DFT results

compound & symmetry & theory & remark & result & lab value \\
\hline
orthorhombic Co$_2$Sn & Pnma, orthorhombic & r2SCAN & - & density of states at the Fermi energy including spin-orbit interaction 0.56 per eV per atom & - \\
hexagonal Ti$_6$Si$_2$P & P$\bar{6}$2m, hexagonal & r2SCAN & - & principal EFG component V$_{zz}$ at the Si site 3.10 ×10²¹ V/m²; Si-site field-gradient asymmetry parameter 0.00; principal EFG component V$_{zz}$ at the P site -2.40 ×10²¹ V/m²; P-site field-gradient asymmetry parameter 0.00 & - \\
tetragonal LuPt$_2$Si$_2$ & I4/mmm, tetragonal & r2SCAN & - & volume 16.7 Å3/atom & volume 16.67 Å³/atom (diffraction) \\
rhombohedral InGeTe$_2$ & R$\bar{3}$m, rhombohedral & r2SCAN+rVV10 & metallic, and in good metals electrons carry most of the heat & κ$_e$ at 300 K (Wiedemann–Franz, PBEsol) 19 W/(m·K); Pugh ratio (K/G) 2.18; longitudinal wave speed c$_L$ 3.58 km s⁻¹; shear sound velocity 1.91 km s⁻¹; average sound velocity 2.13 km s⁻¹; Θ$_D$ 210 K; κ$_{min}$ 0.45 W/(m·K) & - \\
orthorhombic CuFeO(PO$_4$) & Pnma, orthorhombic & r2SCAN+U & - & principal EFG component V$_{zz}$ at the P site -1.32 ×10²¹ V/m²; P-site field-gradient asymmetry parameter 0.94 & - \\
orthorhombic VNi$_3$Pd$_2$ & Cmmm, orthorhombic & r2SCAN & - & average local spin moment of vanadium inside atom-centered spheres 0.15 Bohr magnetons & - \\
rhombohedral VMnCo$_4$Si$_2$ & R$\bar{3}$m, rhombohedral & r2SCAN & - & density of states at the Fermi level 0.43 per eV per atom & - \\
Ba2Sr6Ni & Fm-3m & r2SCAN & - & avg. Bader charge (Ba) 0.43 e; avg. Bader charge (Sr) 0.31 e; avg. Bader charge (Ni) -2.74 e & - \\